- SiPN3 [#4]: HSE theoretical band gap Eg 5.78 eV
- C8H6N2O3 [P21/c]: HSE theoretical band gap Eg 2.81 eV
- Cs2OsCl4F2 [I4/mmm]: r2SCAN+rVV10 theoretical band gap Eg 0.84 eV
- WGd2NaO6 [#12]: HSE theoretical band gap Eg 1.92 eV
- NiCu4Ge2S7 [#5]: HSE theoretical band gap Eg 1.19 eV
- Ca2AgFeO3Se [P4/nmm]: HSE theoretical band gap Eg 2.27 eV
- C13H19ClGeN2 [#2]: r2SCAN+rVV10 theoretical band gap Eg 2.28 eV
- BiCaRbCl6 [#163]: HSE theoretical band gap Eg 5.24 eV
- OsEu6O12 [#148]: HSE theoretical band gap Eg 1.13 eV
- LaTaO4 [P2/c]: HSE theoretical band gap Eg 5.55 eV
- CdCa3Cl8 [#166]: HSE theoretical band gap Eg 5.21 eV
- TcSrO4I [#12]: HSE theoretical band gap Eg 2.11 eV
- AlGaN2 [#26]: GW (G₀W₀@r2SCAN) theoretical band gap Eg 4.86 eV
- manganese bismuth telluride [#166]: HSE theoretical band gap Eg 1.14 eV; vs measured: band gap 0.17 eV (single crystal, 30 K, infrared interband onset)
- UTlGeO5 [#15]: HSE theoretical band gap Eg 3.52 eV
- AgLi2SiF8 [#65]: HSE theoretical band gap Eg 3.05 eV
- MnTl2NaBr6 [#2]: r2SCAN+U+rVV10 theoretical band gap Eg 0.35 eV
- Os2TbLaP2O2 [#99]: HSE (remark: 4f levels left out) theoretical band gap Eg 0.00 eV
- PdKRbH2 [#107]: r²SCAN theoretical band gap Eg 1.27 eV
- Li2CrCl4 [C2/c]: HSE theoretical band gap Eg 3.36 eV
- Pt5RhY2 [#55]: r²SCAN theoretical band gap Eg 0.00 eV
- OsMgLaO6 [#149]: HSE theoretical band gap Eg 0.74 eV
- AuPt3Hf4 [#6]: r²SCAN theoretical band gap Eg 0.00 eV
- SnInAu2 [#6]: r²SCAN theoretical band gap Eg 0.00 eV
- Yb2UTaO6 [C2/m]: HSE theoretical band gap Eg 0.48 eV
- YbLiRb2Cl6 [#225]: HSE theoretical band gap Eg 3.54 eV
- PdGeTeS2 [C2/m]: r2SCAN+rVV10 theoretical band gap Eg 1.12 eV
- lithium strontium orthosilicate [#152]: GW (G₀W₀@r2SCAN) theoretical band gap Eg 7.83 eV
- W2KRb3S8 [#164]: HSE theoretical band gap Eg 2.94 eV
- RbPrTe4 [P4/nbm]: HSE (remark: 4f levels left out) theoretical band gap Eg 0.81 eV
- Be2CuSrF8 [#12]: r²SCAN theoretical band gap Eg 1.41 eV
- CdHg4F12 [#139]: HSE theoretical band gap Eg 0.00 eV